Simulation summary

DD-RSH-CAM predicts that Ca₃SiO₅ [P4̄3m] (in the unit cell of Ca₃GeO₅) has a calculated band gap of 6.52 eV. PBEsol predicts that Ga₂AlPSb₂ [P3m1] ((101̄0) in-plane biaxial strain of +1%) has a calculated band gap of 0.00 eV. HSE06 predicts that Ti₃TaN [Pm3̄m] (in the unit cell of Hf₃TaN) has a calculated band gap of 0.00 eV. HSE06 gives LiBaAgVSe₄ [I4̄] (remark: doubtful) a calculated band gap of 0.97 eV. SCAN predicts that LaN [P63/mmc] (on the lattice of YN) has a calculated band gap of 0.00 eV. PBEsol predicts that BC8 Si ((111)-plane biaxial strain: +1%, cell clamped out of plane) has a calculated band gap of 0.00 eV. Measurements on unstrained Si (Ia-3) find a band gap of 0.03 eV (far-infrared transmission). PBEsol gives Cd₃Hg₃S₂Se₄ [P1] a calculated band gap of 0.00 eV. LDA gives LaPtGa₂Al [Imm2] a calculated band gap of 0.00 eV. r2SCAN predicts that BaZn₄Si₃ [P4/mmm] has a calculated band gap of 0.00 eV. HSEsol gives AgInSe2 [R-3m] (+1.5% uniaxial strain along [1-100]) a calculated band gap of 0.25 eV. Experiment gives unstrained AgInSe2 (I-42d) a band gap of 1.18 eV. MGGAC gives NiAs-type BaO [P63/mmc] (-2% biaxial strain in the (11-20) plane) a calculated band gap of 3.00 eV. Experiment gives unstrained BaO (NaCl structure, Fm-3m) a band gap of 3.98 eV (2 K, direct, at X). r2SCAN gives TaIrRhNi [Pmmm] a calculated band gap of 0.00 eV. r2SCAN+SOC predicts that CsMgCuSe₂ [Cmme] has a calculated band gap of 2.41 eV. r2SCAN gives MgHgS₂ [P3m1] (+2.25% [11̄00] uniaxial strain) a calculated band gap of 0.88 eV. PBEsol predicts that La₂Y₃Ta₂O₁₂ [C2/m] (remark: doubtful: a missing or small moment may come from starting with too little spin, or none) has a calculated band gap of 0.00 eV. LDA gives CaIn₂Ge₂ [P3̄m1] a calculated band gap of 0.00 eV. LDA gives BaZrP₂O₈ [P3̄m1] a calculated band gap of 4.01 eV. HSE06+D3(BJ) gives BaAl₂SnO₆ [P3̄m1] a calculated band gap of 2.69 eV. PBEsol predicts that Mg₂AlSi [Amm2] (in the unit cell of Mg₂GaSi) has a calculated band gap of 0.00 eV. HSE06+D3 predicts that BrCl [Cmcm] ((100) in-plane biaxial strain of -1%) has a calculated band gap of 3.22 eV. HSE06 predicts that MnOsAl [P4/nmm] (-2% uniaxial strain along [100]) has a calculated band gap of 0.00 eV. r2SCAN+SOC predicts that V₃Au₂ [I4/mmm] has a calculated band gap of 0.00 eV. r2SCAN gives WRh₂Al [P4/mmm] a calculated band gap of 0.00 eV. HSE06 predicts that Mg₃Zn₂O₅ [I4/mmm] (under +5.4% shear between [001] and [100]) has a calculated band gap of 3.97 eV. HSE06 gives In₂Al₂P₃Sb [R3m] a calculated band gap of 1.14 eV. WC predicts that Sc2GaAlN4 [I-4] has a calculated band gap of 2.68 eV. HSE06+D3(BJ) predicts that Au₄H₄SeS₃ [Cm] ((100)-plane biaxial strain: -2.4%, cell clamped out of plane) has a calculated band gap of 2.06 eV. vdW-DF-cx gives Cs₂LiInF₆ [P3̄m1] a calculated band gap of 5.73 eV. PBEsol predicts that LuTaO₄ [Cmcm] (in the unit cell of LuVO₄) has a calculated band gap of 4.13 eV. HSE12 predicts that TaAl5 [Cm] has a calculated band gap of 0.00 eV. r2SCAN predicts that TiPdIrAu [I4̄m2] has a calculated band gap of 0.00 eV. rev-vdW-DF2 gives Pb₃Sn₂S₂Se₃ [R3m] ((112̄0)-plane biaxial strain: -1.5%, cell clamped out of plane) a calculated band gap of 0.00 eV.